Calculated properties

Formula; Space group; Case; Functional; Remark; Result; measured
Mg5Zn; Pmmm, no. 47; silver substituting for zinc, 1 in 12; DFT-PBEsol; -; substitution energy -0.41 eV; -
Nb4Mo; -; (110) film, about 10 Å thick ({310} on the underlying cubic axes), with Ta for the outermost Nb; HSEsol; -; work function 3.90 eV; -
Sr4TiCoO8; Cmmm, no. 65; neutral strontium monovacancy (site 2 of 2), 28-atom cell; hybrid DFT (HSE06); doubtful; calculated widest gap near the Fermi level 1.614 eV; -
Hf2S; P6_3/mmc, no. 194; iodine substituting for sulfur, 1 in 8; MACE-MPA-0 (machine-learned potential); -; substitution energy 3.43 eV; -
VAl12; Im-3, no. 204; mercury substituting for aluminum, 1 in 24; r²SCAN-L; doubtful: it includes the strain energy of another functional's geometry; substitution energy 1.06 eV; -
Ni2ZrGe2; P4/nmm, no. 129; gallium substituting for germanium (5-fold site), 1 in 16; MACE-MPA-0 (machine-learned potential); -; substitution energy 0.40 eV; -
NiO2; -; sheet; HISS; -; "calculated widest gap near the Fermi level 3.918 eV; calculated gap between filled and empty levels 3.918 eV"; -
V3Pd6CuAg2; Cmmm, no. 65; -; DFT (r2SCAN); -; "density of states within about 0.4 eV of the Fermi level 0.833 states/eV per atom; energy of mixing from VPd2Ag and VPd2Cu in the P4/mmm structure 13.32 meV/atom"; -
(100) Li2RaSiS4 surface; I-42m, no. 121; 16.5 Å film; DFT (r2SCAN); -; surface energy 0.49 J/m²; -
SrPt3; R-3m, no. 166; neutral strontium monovacancy (16-fold site), 36-atom cell; DFT-PBEsol; -; density of states within about 0.4 eV of the Fermi level 0.583 states/eV per atom; -
(10-10) SrTe surface; P6_3/mmc, no. 194; 15.9 Å film; DFT (LDA); -; electron affinity 3.62 eV; SrTe (Fm-3m): electron affinity = 2.4 eV (temperature dependence of conductivity and thermionic emission)
(100) IrSn4 surface; P4/nbm, no. 125; 12.7 Å film; hybrid DFT (HSE06); doubtful: it includes the strain energy of another functional's geometry; surface energy 1.04 J/m²; -
In6P2AsSb3; Pmm2; neutral In vacancy (site 2 of 6), 24-atom cell, from the pure elements; DFT (LDA); doubtful: it includes the strain energy of another functional's geometry; defect formation energy 2.85 eV; -
(010) Ta3TiC3Si surface; Cm, no. 8; 7.6 Å film; hybrid DFT (HSE06); -; work function 3.65 eV; -
BaPtMnGa; Cm, no. 8; -; DFT-PBEsol; -; net moment 0.80 μB per atom; -
SiGeO4; C222_1, no. 20; -; HSEsol; -; calculated band gap 6.42 eV; -
(10-10) Zn2Al3 surface; P-3m1, no. 164; 9.7 Å film; DFT (r2SCAN); doubtful; density of states within about 0.2 eV of the Fermi level 0.343 states/eV per atom; -
(11-20) Sc2ZrN2 surface; R-3m, no. 166; 11.2 Å film; BEEF-vdW; doubtful: it includes the strain energy of another functional's geometry; surface energy 2.02 J/m²; -
W4STe7; P3m1, no. 156; neutral sulfur antisite on the tellurium site (site 1 of 7), 36-atom cell, from the pure elements; DFT (LDA); doubtful: it includes the strain energy of another functional's geometry; defect formation energy -1.10 eV; -
aragonite CaCO3; Pnma; (001) surface, 15.9 Å film; PET-OMat-S (machine-learned potential); -; surface energy 0.59 J/m²; CaCO3 (R-3c): surface energy = 0.23 J/m² (single crystal, solid-vapour)
TiIrCuAl6; P4mm, no. 99; neutral titanium antisite on the iridium site, 36-atom cell; HSEsol; -; density of states within about 0.4 eV of the Fermi level 0.357 states/eV per atom; -
Cd4Hg6Se4TeS5; Pm, no. 6; -; DFT-PBEsol; -; calculated band gap 0.00 eV; -
Ti2Pd2Ag; P4/mbm; (100) surface, 14.8 Å film; optB88-vdW; doubtful: it includes the strain energy of another functional's geometry; surface energy 1.97 J/m²; -
(110) Cu2O3 surface; Fdd2, no. 43; 7.5 Å film; DFT (LDA); -; work function 5.97 eV; -